Computed values

orthorhombic AgNbO3 (Pbcm, No. 57) by RPBE -> ΔHf -1.7 eV/atom
Na2ZnSn2S6 (Fdd2), on the r2SCAN+rVV10 structure by hybrid DFT (HSE06) -> computed energy band gap 2.8 eV [observed: band gap = 2.71 eV (orthorhombic)]
orthorhombic LaAu (Pnma, No. 62) by rev-vdW-DF2 -> cell volume per atom 27 Å³ per atom
cubic La3Se4 (I-43d, No. 220) by BEEF-vdW -> ΔHf -2.0 eV/atom [observed: formation enthalpy = -1340 kJ/mol (298 K)]
Zn2MoO4(SeO3) (P21) by vdW-DF3-opt2 -> unit-cell parameter a 5.157 Å, unit-cell edge length b 8.309 Å, cell length c 7.242 Å, ∠(a, c) 99.02 deg
BaHgSe2 (Pmc21) by DFT (LDA) -> cell volume per atom 29 Å³ per atom [observed: volume = 30.76 Å³/atom (153 K, diffraction)]
monoclinic NaAsS2 (P21/c, No. 14) by revPBE (remark: it relaxed far from the starting structure) -> unit-cell parameter a 6.207 Å, unit-cell edge length b 12.093 Å, cell length c 5.767 Å, ∠(a, c) 87.52 deg
monazite-type SrSeO4 by revPBE -> computed energy band gap 3.7 eV